Computed values

According to PET-OMAD-S (machine-learned potential), RbScO2 (P4/nmm) has an atomic volume of 17.3 Å3/atom. In the lab, RbScO2 (P63/mmc) shows a volume of 14.63 Å³/atom (diffraction). At the DFT (r2SCAN) level, HfPtS2Se2 (C2/m, monoclinic) shows a theoretical bandgap energy of 0.39 eV. According to DFT (r2SCAN), Cs2VMnF6 (Fm-3m, cubic) has an atomic volume of 15.8 Å3/atom. At the PET-MAD-S 1.6 (machine-learned potential) level, YScAl2N4 (P2/m, monoclinic) (+1.2% biaxial strain parallel to (001)) shows an elastic strain energy of 4.906 meV atom⁻¹ and a mean biaxial stress (tension positive) of 5.974 GPa. At the optB88-vdW level, beta-magnesium silver antimonide shows a theoretical bandgap energy of 0.00 eV. When MgAgSb (I-4c2) is measured, the band gap is 0.16 eV (estimate from experiment). At the hybrid DFT (HSE06) level, AgCu2SbTe4 (I-42m) (at 6 GPa) (remark: doubtful) shows a theoretical bandgap energy of 0.47 eV. According to DFT (LDA), Li2TiI6 (R-3, rhombohedral) has an elastic stiffness constant C13 of 11.23 GPa, an elastic stiffness constant C33 of 37.12 GPa, an elastic stiffness constant C44 of 11.40 GPa and a Poisson's ratio (Hill) of 0.248. According to mBEEF, aluminum monoxycarbide (P-4m2, tetragonal) has a m_h* (harmonic average over directions) of 0.710 m_0. At the hybrid DFT (HSE06) level, AgSc2Au (Fm-3m, cubic) shows an enthalpy of formation of -0.59 eV atom⁻¹. At the PET-MAD-S 1.6 (machine-learned potential) level, WAlO4 (C2/m, monoclinic) shows a minimum optical phonon frequency ω_min at the Γ point (imaginary modes negative) of 162.9 cm-1. According to DFT (r2SCAN), LuFCl2 (C2/c, monoclinic) (at a pressure of 16 GPa) has a unit-cell parameter a of 8.414 Å, a b-axis length of 5.207 Å, a cell length c of 6.504 Å, a density of 6.680 g/cm³, a ⟨d_NN⟩ of 2.332 Å and a shortest Cl–X distance (X in the first shell) of 2.593 Å. At the PET-OMat-S (machine-learned potential) level, Fe2Co4NiPtB4 (Amm2) shows an atomic volume of 9.3 Å3/atom.